Calculated properties

DFT-r2SCAN predicts that Sb on the Ge site (Sb_Ge) in orthorhombic GeSi₆C (space group Amm2, No. 38) (1 out of 4) has a density of states within about 0.4 eV of the Fermi level of 0.112 states/eV per atom.
DFT-r2SCAN predicts that Si on the N site (Si_N) (6-fold site) in orthorhombic LaTaN₂O (space group Pmc2₁, No. 26) (1 out of 16) has a net spin moment of the cell of 1 μB and a largest spin moment on one atom of 0.261 μB.
HISS gives a neutral Al vacancy in V6Al2C (space group Immm) (36-atom cell) a density of states within about 0.4 eV of the Fermi level of 0.351 states/eV per atom.
DFT-r2SCAN gives tetragonal CoIrIn₄ (space group I422, No. 97) a theoretical band gap of 0.00 eV.
r2SCAN+SOC gives the (100) surface of SrSnS2F (space group P4/nmm) (7.8 Å film) a surface energy of 0.43 J/m².
DFT-HSE06 gives monoclinic La₃ScAs₄Te₄ (space group Pm, No. 6) a volume of 26.8 Å³ per atom.
DFT-HSE06 predicts that tetragonal Ca₂NiAgC (space group P4/mmm, No. 123) has an elastic constant C33 of 269.4 GPa, an elastic constant C44 of 21.79 GPa and a Poisson's ratio (Hill average) of 0.263.
DFT-r2SCAN gives the (11-20) surface of Ti3InS6 (space group R-3) (5.8 Å film) a mean distance to the nearest neighbour of 2.367 Å, a distance between the film's outermost nuclei of 4.290 Å and a shortest distance between two atoms of 2.276 Å.
DFT-PBEsol gives a neutral P-on-Co antisite (P_Co) in tetragonal RhCoP (space group P4/nmm, No. 129) (24-site supercell, all Δμ = 0 relative to the elemental phases) a defect formation energy of 2.45 eV.
DFT-PBEsol gives Mn substituting for Ni (next to 3 Ni, 6 Ru and 5 Si) in RuNiSi (space group P3m1) (1 in 12) a substitution energy of 0.34 eV.
In experiments on VNi2Ga (Fm-3m), the volume is 12.23 Å³/atom (diffraction). DFT-r2SCAN predicts that VNi2Ga (space group Fm-3m) has a volume of 11.8 Å³ per atom.
rVV10 gives a neutral Al-on-Ti antisite (Al_Ti) in monoclinic TiAl₂Cl₈ (space group C2/c, No. 15) (44 atoms/cell) a net spin moment of the cell of 7 μB and a largest spin moment on one atom of 1.589 μB.